First-principles data

r2SCAN predicts that MgLa2SiO6 (space group R-3) (remark: without LO-TO splitting) has a highest phonon wavenumber at q = 0 (without LO–TO splitting) of 772 cm-1.

r2SCAN predicts that Al2AsGa2Sb3 (space group Pmm2) has an electron effective mass m* of 0.13 m0.

LAK gives inverse perovskite AlNSc3 a DOS near E_F (about ±0.2 eV) of 0.455 states/eV per atom.

When unstrained O2Si (P3121) is measured, the volume is 12.62 Å³/atom (diffraction). Tersoff (force field) predicts that O2Si (space group Ibam) (-2.4% uniaxial strain along [100]) has a volume per atom of 14.1 Å^3/atom.